GdNaCs2HF5 in Amm2, site: Gd1 by PBEsol ΔSCF, scaled to measurement → estimated lowest 4f→5d absorption energy of Ce³⁺ 2.78 eV